{"formula": "Li2O6SbTa", "sg": "R3", "xc": "r2SCAN meta-GGA", "E_f [eV per atom]": -2.39}
{"formula": "Mg4Ni2O8Ti", "sg": "I4/mmm", "xc": "HSE06 hybrid DFT", "magnetic moment [μB per atom]": 0.00}
{"formula": "SbAsP2Se6", "sg": "P1", "case": "no spin", "xc": "vdW-DF-cx", "mean atomic volume [Å³ per atom]": 24.8}
{"formula": "K2TiS3", "sg": "Amm2", "xc": "HSE06 hybrid DFT", "computed E_g [eV]": 2.31}
{"formula": "olivine-type Ca2Se4Si", "xc": "r2SCAN meta-GGA", "E_f [eV per atom]": -1.55}
{"formula": "V5C2N3", "sg": "I4/mmm", "xc": "r2SCAN meta-GGA", "mass density [g/cm^3]": 6.00, "E_compound − E_competing phases [meV per atom]": 112, "cohesive energy E_c [eV per atom]": 6.24, "Fermi-level density of states [per eV per atom]": 0.46}
{"formula": "F6FeRh", "sg": "R-3", "xc": "DFT (PBE)", "computed minimum vertical gap between the valence and conduction bands [eV]": 0.72}
{"formula": "BaCuF5", "sg": "C2/c", "xc": "r2SCAN meta-GGA", "maximum on-site magnetic moment [μ_B]": 1.18, "magnetization [T]": 0.00, "energy of the lowest non-ferromagnetic order relative to the ferromagnetic state [meV per magnetic atom]": -84}
{"formula": "Rb2Ac3AsS4", "sg": "R-3m", "xc": "r2SCAN+rVV10", "remark": "the crystal is unstable", "energy change ΔE on losing sulfur as a solid [eV per S atom]": 3.83}
{"formula": "ThCr2Si2-type RbCo2Se2", "sg": "I4/mmm", "xc": "r2SCAN meta-GGA", "mean atomic volume [Å³ per atom]": 21.9}
{"formula": "F6NaPb2Tl", "sg": "P3m1", "xc": "HSE06 hybrid DFT", "computed minimum vertical gap between the valence and conduction bands [eV]": 4.63}
{"formula": "PRuTh", "sg": "P63/mmc", "xc": "r2SCAN+rVV10", "E_f [eV per atom]": -1.12}
{"formula": "radium azide (Ra(N3)2)", "sg": "C2/c", "xc": "the learned potential PET-MAD", "energy of the lowest-lying other structure found minus that of the crystal (machine-learning interatomic potential at its own optimised geometries) [meV per atom]": -125}
{"formula": "Br6InLi2Sc", "sg": "C2/m", "xc": "HSE06 hybrid DFT", "computed E_g [eV]": 2.18}
{"formula": "BaCd2O8P2", "sg": "R-3", "xc": "r2SCAN meta-GGA", "E_f [eV per atom]": -2.40}
{"formula": "GdMgAgZn", "sg": "F-43m", "xc": "DFT (PBE)", "mean atomic volume [Å³ per atom]": 21.3}
{"formula": "tungsten mononitride (WN)", "sg": "R-3m", "lab value": "WN (phase not stated): formation enthalpy -24 kJ/mol", "xc": "DFT (PBE)", "E_f [eV per atom]": -0.03}
{"formula": "Co3O6Ru", "sg": "R3", "xc": "r2SCAN+U", "magnetic moment [μB per atom]": 0.30}
{"formula": "EuFe2Ge2", "sg": "I4/mmm", "xc": "r2SCAN meta-GGA", "mass density [g/cm^3]": 7.66, "cohesive energy E_c [eV per atom]": 4.19, "Fermi-level density of states [per eV per atom]": 0.853}
{"formula": "BaCa2Sb2", "sg": "P-3m1", "xc": "HSE06 hybrid DFT", "computed minimum vertical gap between the valence and conduction bands [eV]": 2.16}
{"formula": "hexagonal caesium magnesium chloride", "sg": "P63/mmc", "lab value": "band gap 8.5 eV", "xc": "HSE06 hybrid DFT", "computed E_g [eV]": 6.66}
{"formula": "B2CNNa", "sg": "Pmc21", "xc": "HSE06 hybrid DFT", "computed E_g [eV]": 1.34}
{"formula": "K2O6OsSb", "sg": "Imma", "xc": "r2SCAN meta-GGA", "computed minimum vertical gap between the valence and conduction bands [eV]": 1.12}
{"formula": "dithallium chromate (Tl2CrO4)", "sg": "C2/m", "lab value": "Tl2CrO4 (Pnma): volume 17.91 Å³/atom (diffraction)", "xc": "DFT (PBE)", "mean atomic volume [Å³ per atom]": 19.8}